HgZnO2 in Cmmm
functional: r²SCAN
ρ: 8.110 g/cm^3
average nearest-neighbor distance: 2.035 Å
a-axis lattice constant: 7.883 Å
unit-cell parameter b: 9.216 Å
unit cell dimension c: 3.359 Å
mean distance d_avg of the 4 nearest atoms from the Hg site: 2.272 Å

orthorhombic ZnGeN2 in Pna21
functional: PBEsol
ρ: 6.053 g/cm^3
average nearest-neighbor distance: 1.906 Å
a-axis lattice constant: 5.459 Å
unit-cell parameter b: 6.420 Å
unit cell dimension c: 5.198 Å
d_min(Zn–any atom): 2.015 Å
measured: a = 6.45, b = 5.462, c = 5.193 Å (ordered orthorhombic, wurtzite-derived, powder X-ray diffraction, on the paper's own axes)

Ga3PAs2 in #156, P3m1 ordering, 33% unlike pairs
functional: PBE
ρ: 4.750 g/cm^3
average nearest-neighbor distance: 2.435 Å
a-axis lattice constant: 3.993 Å
unit cell dimension c: 19.75 Å

V4AlSe8 in F-43m
functional: PBE
ρ: 5.351 g/cm^3
average nearest-neighbor distance: 2.430 Å
a-axis lattice constant: 10.23 Å
average Se-site bond length (first coordination sphere): 2.546 Å

Nb3ZrO8 in #65
functional: r²SCAN
ρ: 6.602 g/cm^3
average nearest-neighbor distance: 2.154 Å
a-axis lattice constant: 7.082 Å
unit-cell parameter b: 9.993 Å
unit cell dimension c: 3.540 Å
mean distance d_avg of the 8 nearest atoms from the Nb site: 2.157 Å

Pb2HgS3 in #156
functional: PBEsol
ρ: 6.408 g/cm^3
average nearest-neighbor distance: 2.672 Å
a-axis lattice constant: 4.172 Å
unit cell dimension c: 24.45 Å
mean distance d_avg of the 4 nearest atoms from the Pb site: 2.837 Å

Ba2ScNbO6 in #123
functional: r²SCAN
ρ: 6.002 g/cm^3
average nearest-neighbor distance: 2.173 Å
a-axis lattice constant: 4.116 Å
unit cell dimension c: 8.305 Å
mean distance d_avg of the 12 nearest atoms from the Ba site: 2.926 Å

MoRuSi in #216
functional: PBE
ρ: 7.642 g/cm^3
average nearest-neighbor distance: 2.514 Å
a-axis lattice constant: 5.805 Å
mean distance d_avg of the 8 nearest atoms from the Ru site: 2.514 Å